HSE06@PBE gives Na2KS3 in Amm2 (ε_[100] = +1.5%, uniaxial) a calculated energy gap of 2.2 eV.
PBE+D3(BJ) predicts that CdSiN2 in P-6m2 has a near-Fermi-level density of states (DOS, window half-width ≈ 0.2 eV) of 0.468 states/eV per atom and a Fermi velocity averaged over the Fermi surface of 3.966 10⁵ m/s.
LAK predicts that rock-salt ZrN in Fm-3m has an electronic density of states at the Fermi level N(E_F) of 0.336 states/eV per atom, a Fermi velocity averaged over the Fermi surface of 10.26 10⁵ m/s, an arithmetic mean of the Voigt and Reuss shear moduli of 152.0 GPa, a Young's modulus E in the Hill approximation of 378.8 GPa, a C11 of 522.3 GPa and a C12 of 112.0 GPa. Measurements on ZrN (Fm-3m) find a shear modulus of 160 GPa, a Young's modulus of 510 GPa (fcc), a C11 of 471 GPa (295 K, neutron scattering) and a C12 of 88 GPa (295 K, neutron scattering).
DFT-PBEsol gives ordered Al0.5In0.5GaO3 in P-3m1 a harmonic mean of the directional hole effective masses of 1.626 m0.
DFT-PBE gives In4Al2N3P3 in Cm a unit-cell parameter a of 6.475 Å, a unit cell dimension b of 11.22 Å, a cell length c of 6.218 Å, a density of 4.766 g/cc, a mean NN distance of 2.143 Å and a cell angle beta (conventional cell) of 90.09 degrees.
r²SCAN+rVV10 predicts that 2H-WSSe ([1-100]–[11-20] shear strain: +4.5%) has a strain energy per atom of 10.87 meV/atom and a σ_shear of 3.981 GPa.
PBE+D3(BJ) gives Hf2TiSnS8 in Cm (+3% (100) biaxial strain) a largest Ti–ligand distance in the first coordination shell of 2.569 Å and an out-of-plane strain normal to (100) of -1.756 %.
DFT-PBEsol predicts that Ba3Al2Si2 in Immm (-0.5% (001) biaxial strain) has a near-Fermi-level density of states (DOS, window half-width ≈ 0.2 eV) of 0.533 states/eV per atom, a strain energy per atom of 0.436 meV/atom and a mean in-plane normal stress in the tension-positive convention of -0.385 GPa.